PrRh2Ge2 (I4/mmm): theory against experiment

Volume: lab: 17.95 Å³/atom (diffraction) | calculated: GGA-PBE 18.6 Å³/atom; r2SCAN meta-GGA 18.28 Å³/atom